When Nb₅Ga (P2/m, #10) ([100] axis strained uniaxially by -0.75%) is calculated with r2SCAN meta-GGA, the lowest zone-centre optic mode frequency (negative when imaginary) is 102.0 cm-1.
When rock-salt cadmium selenide is calculated with MS2, the density of states within about 0.2 eV of the Fermi energy is 0.234 states/eV per atom and the average vF is 3.456 10⁵ m/s.
We ran PET-MAD-S 1.6 (machine-learned potential) on MoW2B6 (R-3m) and found that its arithmetic mean of the Voigt and Reuss shear moduli is 126.7 GPa, its polycrystalline Young's modulus (Hill) is 322.1 GPa, its Voigt-Reuss-Hill Poisson ratio ν_VRH is 0.271, its longitudinal sound speed in the polycrystalline material is 6.015 km s⁻¹, its transverse sound velocity vt of the polycrystalline aggregate is 3.370 km s⁻¹ and its θD from the mean sound velocity is 542.1 K.
We ran r2SCAN meta-GGA on TaAu (Cmme, #67) (external pressure of 10 GPa) and found that its average volume per atom is 17 Å^3/atom.
When NaGaH4 (F-43m) is calculated with r2SCAN meta-GGA (remark: doubtful), the conduction-band effective mass is 0.49 mₑ.
When gallium nitride (R3m, #160) is calculated with GGA-PBEsol, the average volume per atom is 11 Å^3/atom. As measured, GaN (P63mc) has a volume of 11.52 Å³/atom (diffraction).
When Rh₂PtIn (P4/mmm, #123) is calculated with GGA-PBEsol, the θD from the mean sound velocity is 328.4 K.
We ran HSE06 hybrid DFT on Al₂BP₃ (P3m1, #156) (external pressure of 6 GPa) and found that its calculated direct gap Eg,dir is 2.315 eV.
We ran DFT-LDA on Ga₂PSb (I4̄2d, #122) and found that its average volume per atom is 23 Å^3/atom.
We ran GGA-PBEsol on RbCsBr2 (R-3m) and found that its static relative permittivity is 6.
When BaPbBO3Br (P3) (+2.4% biaxial strain in the (0001) plane) is calculated with r2SCAN meta-GGA, the average volume per atom is 24 Å^3/atom.
When RbKCa2As2 (P4mm) is calculated with r2SCAN meta-GGA, the conduction-band effective mass is 0.26 mₑ.
When NbBSe (R-3m) is calculated with r²SCAN+D3(BJ), the cell parameter a is 3.238 Å, the unit cell dimension c is 29.66 Å, the calculated density is 6.758 g cm⁻³ and the mean nearest-neighbour distance is 2.294 Å.
When Ag₅In (P2/m, #10) is calculated with HSE06 hybrid DFT (remark: doubtful), the density of states within about 0.4 eV of the Fermi energy is 0.264 states/eV per atom.
We ran MS-B86bl on BaPdGe₃ (I4mm, #107) and found that its density of states within about 0.2 eV of the Fermi energy is 0.366 states/eV per atom.
We ran PET-OMAD-S (machine-learned potential) on Nb₂TiSiC₄ (P3m1, #156) and found that its E_form is 0.0 eV atom⁻¹.